Q: What does r²SCAN give for BiNiV (#194) (remark: not the ground state)?
A: The theoretical VBM–CBM gap is 0.00 eV.

Q: What does r²SCAN give for C4H7I2NTe2 (Cc) (+1.2% uniaxial strain along [001])?
A: The theoretical VBM–CBM gap is 1.97 eV.

Q: What does HSEsol+SOC give for C$_{4}$H$_{10}$NO$_{5}$Re (#29) (at 1.5 GPa)?
A: The theoretical VBM–CBM gap is 5.18 eV.

Task: estimate the HSE result for Ti2Cu3Ni (Cmmm) (on the lattice of Ti2Cu3Al).
Answer: theoretical VBM–CBM gap 0.00 eV

Task: estimate the GGA-PBEsol result for S$_{2}$Se$_{2}$Sn$_{5}$Te (#160) (at 2 GPa).
Answer: theoretical VBM–CBM gap 0.00 eV

Q: What does mTASK give for C$_{4}$H$_{12}$CuN$_{2}$O$_{4}$ (#14) (at 0.5 GPa) (remark: doubtful: the run may have ended in a false, metastable or unconverged electronic or spin state)?
A: The theoretical VBM–CBM gap is 1.93 eV.

In the lab, PbTe (Fm-3m) shows a band gap of 0.3 eV (approximate).
Q: What does HISS give for rock-salt PbTe (Fm-3m)?
A: The theoretical VBM–CBM gap is 1.27 eV.

Q: What does evGW0@r2SCAN give for AgInOS (P21/c) (on the lattice of AgGaOS)?
A: The theoretical VBM–CBM gap is 1.53 eV.

Measurements on AgInSe2 (I-42d) find a band gap of 1.22 eV (chalcopyrite, 13 K, optical absorption).
Q: What does M06-SX give for chalcopyrite AgInSe$_{2}$?
A: The theoretical VBM–CBM gap is 1.16 eV.

Task: estimate the r2SCANh result for RhSnTe (P21/c).
Answer: theoretical VBM–CBM gap 0.65 eV

Task: estimate the r2SCAN+D3(BJ) result for C$_{4}$H$_{16}$B$_{5}$NO$_{11}$ (#1) (+1.5% biaxial strain in the (001) plane, other dimensions held) (remark: doubtful: the cell isn't fully relaxed).
Answer: theoretical VBM–CBM gap 6.14 eV

Q: What does MN12-SX give for Al$_{5}$Pt (#164)?
A: The theoretical VBM–CBM gap is 0.00 eV.

Task: estimate the GGA-PBEsol result for AgCuInNi (#25) (on the lattice of CuAuAgIn).
Answer: theoretical VBM–CBM gap 0.00 eV

Task: estimate the GLLB-SC result for Al$_{5}$AsGaP$_{5}$ (#25) (+6.75% shear strain between [001] and [010]).
Answer: theoretical VBM–CBM gap 1.99 eV

Task: estimate the r²SCAN result for LiBa2RuO6 (Fm-3m).
Answer: theoretical VBM–CBM gap 0.00 eV

Task: estimate the HISS result for HoKSe$_{2}$ (#166).
Answer: theoretical VBM–CBM gap 2.99 eV